Compound, Space group, System, Method, Calculated band gap [eV], measured
TiTaNbC3, I4mm, +1.6% biaxial strain in the (001) plane, MS2, 0.00, -
InSc₂Y₃N₆, "P2/m, No. 10", uniaxially strained by +1.5% along [100], DFT-PBE, 0.62, -
AlGaO₃, "R3c, No. 161", biaxially strained by -0.75% in the (101̄0) plane, DFT-PBE, 3.98, "AlGaO3 (alloy, R-3c): band gap 6.45 eV (film, XPS energy-loss onset)"
Sn₂Ge₂SSe₃, "Pm, No. 6", -, rVV10, 0.75, -